Simulation summary

When Ta3Mo5 in Imm2 is calculated with DFT (PBEsol), the bulk modulus B is 255 GPa. When Al$_5$Mn$_2$Mo in I4/mmm (-4.5% strain applied along the [100] axis) is calculated with DFT (PBEsol), the V/N is 13.6 Å3/atom. We ran DFT (PBEsol) on TaBiBa$_2$O$_6$ in R$\bar{3}$ (external pressure of 2 GPa) and found that its calculated band gap is 2.35 eV. Measurements on TaBiBa2O6 (R-3) find a band gap of 3.2 eV (film, 40 nm, optical absorption). When PbCs$_2$Te$_2$ in Ibam (biaxially strained by -1.2% in the (001) plane) is calculated with DFT (PBEsol), the calculated band gap is 1.59 eV. We ran DFT (PBEsol) on Pt$_5$Co$_2$Ge$_3$Si$_5$ in R3m and found that its cell length a is 3.610 Å, its c-axis length is 63.10 Å, its crystallographic density D$_x$ is 10.15 g cm⁻³ and its average nearest-neighbor distance is 2.387 Å. We ran DFT (PBEsol) on GaHgGd in P6$_3$/mmc (+1% strain applied along the [1$\bar{1}$00] axis) and found that its DOS near E$_F$ (about ±0.2 eV) is 0.608 states/eV per atom, its spin polarization P close to the Fermi level is -21.79 %, its largest local spin magnetic moment μ$_{spin}$ is 6.895 Bohr magnetons, its E$_{strain}$ is 0.725 meV/atom and its uniaxial normal stress (compression negative) is 1.224 GPa. We ran DFT-LDA on TaHfSe$_3$Te in P3m1 and found that its DOS near E$_F$ (about ±0.2 eV) is 0.447 states/eV per atom. When Cu2InMnSe4 in I-42m is calculated with PBEsol+DMFT, the maximum PM-phase persistent d-shell moment is 4.211 Bohr magnetons and the largest instantaneous d-shell magnetic moment is 4.291 Bohr magnetons. When U3Si in Pm-3m is calculated with r2SCAN meta-GGA, the cell length a is 4.241 Å, the crystallographic density D$_x$ is 16.16 g cm⁻³, the average nearest-neighbor distance is 2.999 Å and the shortest interatomic distance involving U is 2.999 Å. Experiment gives it a = 4.346 Å (diffraction). Experiment gives U3Si (I4/mcm) a density of 15.3 g/cm³ (theoretical density). We ran DFT-LDA on Al$_5$Pt$_2$Ti in I4/mmm (under uniaxial strain of +2.4% in the [100] direction, other dimensions fixed) and found that its DOS near E$_F$ (about ±0.2 eV) is 0.316 states/eV per atom. When NiSbSe$_4$ in C2/m is calculated with r2SCAN+rVV10, the cell length a is 11.73 Å, the b lattice parameter is 3.683 Å, the c-axis length is 6.329 Å, the crystallographic density D$_x$ is 6.134 g cm⁻³, the average nearest-neighbor distance is 2.473 Å and the conventional unit cell angle β is 100.7 deg. When Al$_4$CdP$_4$S in R3m is calculated with r2SCAN meta-GGA, the electron band mass is 0.35 m_e. We ran HSE06 hybrid DFT on alpha-PbO2-type tin dioxide (under uniaxial strain of +2.4% in the [001] direction, other dimensions fixed) and found that its calculated band gap is 2.84 eV. In experiments on SnO2 (Pbcn), the band gap is 3.74 eV (film, optical transmission). We ran DFT-LDA on Na$_3$TeF in Pm$\bar{3}$m and found that its V/N is 19.1 Å3/atom. We ran r2SCAN meta-GGA on Cu$_2$Au$_9$Fe in P4/mmm (lattice fixed to that of FePt$_9$Cu$_2$) and found that its calculated band gap is 0.00 eV. When TaNi2B4 in Immm (at 4.5 GPa) is calculated with PBEsol+DMFT, the maximum PM-phase persistent d-shell moment is 0.059 Bohr magnetons, the largest instantaneous d-shell magnetic moment is 1.056 Bohr magnetons and the quasiparticle mass enhancement is 1.173. We ran r2SCAN+D3(BJ) on GeH$_3$F in P2$_1$/c and found that its V/N is 12.8 Å3/atom. We ran SCAN on Al$_2$Au$_2$Ni$_2$TaZr in P3m1 and found that its formation energy is -0.62 eV/atom. When Hf2NiCu3AlGa in P3m1 (at 2.5 GPa) is calculated with r2SCAN meta-GGA, the V/N is 14.4 Å3/atom. When Ta$_2$Pb$_3$NaO$_9$ in P$\bar{3}$m1 is calculated with HSE06 hybrid DFT, the calculated band gap is 0.00 eV. We ran r2SCAN+D3(BJ) on AgS$_2$TaO$_7$ in Cmcm ((100) in-plane biaxial strain of +1.6%, no out-of-plane cell relaxation) and found that its average nearest-neighbor distance is 1.692 Å, its min. O–1NN distance is 1.491 Å and its longest O–X distance (X = first-shell neighbor) is 1.946 Å. When Y$_{2}$MnNi$_{4}$Sb$_{3}$ in P$\bar{4}$m2, #115 is calculated with DFT (PBEsol), the DOS near E$_F$ (about ±0.2 eV) is 0.624 states/eV per atom, the spin polarization P close to the Fermi level is -0.76 %, the G$_H$ is 32.93 GPa, the isotropic Young's modulus in the Voigt–Reuss–Hill (VRH) scheme is 90.49 GPa, the elastic stiffness c11 is 175.0 GPa and the elastic stiffness c12 is 74.05 GPa. When Co$_5$Fe$_3$Mn$_2$ in P4/mmm is calculated with AM05 (remark: doubtful: it includes the strain energy of another functional's geometry), the formation energy is 0.03 eV/atom. When ordered Ba$_{0.5}$Ca$_{0.5}$TiO$_3$ in Pmm2 (biaxially strained by +2.4% in the (100) plane) is calculated with MACE-MPA-0 (machine-learned potential), the V/N is 13.1 Å3/atom. When ordered PbMgS$_{0.5}$Se$_{1.5}$ in P4mm is calculated with WC, the reciprocal of the direction-averaged inverse hole effective mass is 0.317 m_e. We ran DD-r2SCANH on BaTeWO$_6$ in P3 and found that its calculated band gap is 5.34 eV. When SnMg$_2$S$_2$Te in P3m1 is calculated with HSE06 hybrid DFT, the calculated band gap is 0.94 eV. We ran HSE06 hybrid DFT on Ga$_4$CdAs$_4$Se in Cm and found that its crystallographic density D$_x$ is 5.348 g cm⁻³, its average nearest-neighbor distance is 2.474 Å, its cell length a is 7.015 Å, its b lattice parameter is 4.049 Å, its c-axis length is 17.00 Å and its conventional unit cell angle β is 97.92 deg. When NbTa$_2$SbO$_{10}$ in Cm is calculated with DFT (PBEsol), the crystallographic density D$_x$ is 6.336 g cm⁻³, the average nearest-neighbor distance is 1.922 Å, the cell length a is 7.720 Å, the b lattice parameter is 7.682 Å, the c-axis length is 6.827 Å and the conventional unit cell angle β is 107.5 deg. We ran DFT-LDA on Cd5S3Te2 in Imm2 (remark: doubtful: it includes the strain energy of another functional's geometry) and found that its formation energy is -0.50 eV/atom. We ran PET-OMat-S (machine-learned potential) on InFe$_6$Ge in P4/mmm and found that its elastic stiffness c44 is 95.37 GPa, its Poisson's ratio from the Hill-averaged bulk and shear moduli is 0.311, its v$_L$ (polycrystal) is 4.860 km/s, its polycrystalline transverse sound velocity is 2.547 km/s and its Debye temperature (elastic) is 361.4 K. When MnRhSi2 in P21 (on the lattice of MnCoSi2) is calculated with PBEsol+DMFT, the calculated band gap is 0.00 eV.